Calculated properties

Zn2SiO4 (I-42d), As substituting for Si, 1 in 6 / DFT-r2SCAN / theoretical largest gap near EF: 2.912 eV / theoretical occupied-unoccupied gap: 0.000 eV; vs measured: undoped Zn2SiO4 (willemite, R-3): band gap 5.4 eV
TlCuHfSe3 (#63) / MGGAC / theoretical largest gap near EF: 0.871 eV / theoretical occupied-unoccupied gap: 0.871 eV
Na2AcBiSe4 (#10), neutral Na-on-Bi antisite defect (NaBi), 32-atom supercell / DFT-HSE06 / theoretical largest gap near EF: 2.231 eV / theoretical occupied-unoccupied gap: 0.000 eV / largest atomic spin magnetic moment: 0.001 μB
K4BeP2 (#166), substitutional As on the P site (AsP), on 1 of 14 sublattice sites / DFT-HSE06 / theoretical largest gap near EF: 1.785 eV / theoretical occupied-unoccupied gap: 1.785 eV
ZnO (#156), substitutional Li on the Zn site (LiZn), on 1 of 18 sublattice sites / DFT-PBEsol / theoretical largest gap near EF: 0.956 eV / theoretical occupied-unoccupied gap: 0.000 eV; vs measured: undoped ZnO (phase not stated): band gap 3.2 eV (probably optical gap)
CdHg2ZnS4 (#121), substitutional P on the S site (PS), on 1 of 16 sublattice sites / DFT-HSE06 / theoretical largest gap near EF: 1.043 eV / theoretical occupied-unoccupied gap: 0.000 eV
AgCuFe2O4 (#187), substitutional Au on the Ag site (AuAg), on 1 of 4 sublattice sites / HISS / theoretical largest gap near EF: 2.244 eV / theoretical occupied-unoccupied gap: 2.244 eV / net spin magnetisation per cell: 40 μB / largest atomic spin magnetic moment: 4.241 μB
SrMnSn (P4/nmm), neutral Sn interstitial, 24-atom cell / r2SCANh / theoretical largest gap near EF: 0.272 eV / theoretical occupied-unoccupied gap: 0.272 eV / net spin magnetisation per cell: 0.000 μB / largest atomic spin magnetic moment: 4.454 μB
Cd4Zn4S3Se5 (#156) / r2SCAN+D3(BJ) / theoretical largest gap near EF: 1.292 eV / theoretical occupied-unoccupied gap: 1.292 eV
Ga8TeSe6S (P3m1), neutral Ga vacancy (site 3 of 8), 48-atom cell / HSE06+D3(BJ) / theoretical largest gap near EF: 0.680 eV / theoretical occupied-unoccupied gap: 0.000 eV
ZrRuI6 (#157) / r2SCAN+rVV10 / theoretical largest gap near EF: 1.391 eV / theoretical occupied-unoccupied gap: 1.391 eV
La3Au3Sb4 (#220) / vdW-DF / theoretical largest gap near EF: 0.651 eV / theoretical occupied-unoccupied gap: 0.651 eV; vs measured: band gap 0.15 eV (polycrystal, optical reflectivity)
Lu2O2S (#164), neutral O interstitial (O_i), 30-atom supercell / r2SCAN+rVV10 / theoretical largest gap near EF: 2.979 eV / theoretical occupied-unoccupied gap: 2.979 eV; vs measured: Lu2O2S (P-3m1): optical gap 4.48 eV (at an unstated temperature, by diffuse reflectance, on a powder)
TiMo4S8Se2, neutral Se-on-Mo antisite defect (SeMo) (site 3 of 4) in a sheet, 30-atom supercell / HISS+SOC / theoretical largest gap near EF: 0.557 eV / theoretical occupied-unoccupied gap: 0.032 eV
CaO (#194), substitutional N on the O site (NO), on 1 of 16 sublattice sites / DFT-HSE06 (remark: doubtful: the cell isn't fully relaxed) / theoretical largest gap near EF: 2.367 eV / theoretical occupied-unoccupied gap: 2.367 eV / net spin magnetisation per cell: 1 μB / largest atomic spin magnetic moment: 0.805 μB; vs measured: undoped CaO (Fm-3m): band gap 7.0 eV
In3GaP3As (Amm2) / DFT-PBEsol / theoretical largest gap near EF: 0.396 eV / theoretical occupied-unoccupied gap: 0.396 eV
Ba2CuO2F (#166) / BEEF-vdW / theoretical largest gap near EF: 2.453 eV / theoretical occupied-unoccupied gap: 2.453 eV
Ag2Al2STe3 (#5), substitutional O on the S site (OS), on 1 of 4 sublattice sites / PBE0 / theoretical largest gap near EF: 2.893 eV / theoretical occupied-unoccupied gap: 2.893 eV
In4GaP2Sb3 (#1) / PBE0+SOC / theoretical largest gap near EF: 0.861 eV / theoretical occupied-unoccupied gap: 0.861 eV
Ga2NP (#8) / DFT-HSE06 / theoretical largest gap near EF: 0.792 eV / theoretical occupied-unoccupied gap: 0.792 eV
La2Zn2AsSbO2 (#99) / DFT-HSE06 / theoretical largest gap near EF: 0.878 eV / theoretical occupied-unoccupied gap: 0.878 eV
In6Ga2PtO8 (#225) / MS0 / theoretical largest gap near EF: 0.928 eV / theoretical occupied-unoccupied gap: 0.928 eV
MgCu2SiS4 (#31), substitutional Te on the S site (TeS) (site 2 of 3), on 1 of 16 sublattice sites / DFT (LDA) / theoretical largest gap near EF: 1.323 eV / theoretical occupied-unoccupied gap: 1.323 eV; vs measured: undoped MgCu2SiS4 (Pmn21): band gap 3.2 eV (powder, UV/Vis/NIR diffuse reflectance)
Ge2As2Te5 (P-3m1), Cd substituting for Ge, 1 in 8 / DFT-HSE06 / theoretical largest gap near EF: 0.693 eV / theoretical occupied-unoccupied gap: 0.693 eV
Ag2In2Se3Te (#5) / r2SCAN+D3(BJ) / theoretical largest gap near EF: 0.448 eV / theoretical occupied-unoccupied gap: 0.448 eV
Sb2STe2, neutral S vacancy (3-fold site) in a sheet, 40-atom cell / HISS+SOC (remark: doubtful: the cells may differ in a second way, such as a distortion that only some of them made, so their differences needn't come from the stated change) / theoretical largest gap near EF: 1.425 eV / theoretical occupied-unoccupied gap: 1.425 eV
AcFePb2O6 (#146), substitutional Ga on the Pb site (GaPb) (site 2 of 2), on 1 of 6 sublattice sites / DFT-HSE06 (remark: doubtful: the moment doesn't fit the electron count, so bands are partly filled on this k-mesh) / theoretical largest gap near EF: 1.028 eV / theoretical occupied-unoccupied gap: 0.000 eV / net spin magnetisation per cell: 14.5 μB / largest atomic spin magnetic moment: 4.186 μB
Al6P2As3Sb (Pmm2), neutral Al vacancy (site 2 of 6), 24-atom cell / DFT-HSE06 / theoretical largest gap near EF: 1.040 eV / theoretical occupied-unoccupied gap: 0.000 eV
Ca2SnO4 (#55), substitutional Pb on the Ca site (PbCa), on 1 of 8 sublattice sites / DFT-PBEsol / theoretical largest gap near EF: 2.066 eV / theoretical occupied-unoccupied gap: 2.066 eV; vs measured: undoped Ca2SnO4 (Pbam): band gap 5.05 eV
In3GaO6 (#148) / DD-RSH-CAM / theoretical largest gap near EF: 4.165 eV / theoretical occupied-unoccupied gap: 4.165 eV
CdBi2PbO6 (#146), substitutional H on the O site (HO) (site 1 of 2), on 1 of 24 sublattice sites / DFT-HSE06 (remark: doubtful: the cells may differ in a second way, such as a distortion that only some of them made, so their differences needn't come from the stated change) / theoretical largest gap near EF: 1.010 eV / theoretical occupied-unoccupied gap: 1.010 eV
Gd2ZnO4 (#12) / HISS / theoretical largest gap near EF: 5.304 eV / theoretical occupied-unoccupied gap: 5.304 eV / largest atomic spin magnetic moment: 6.919 μB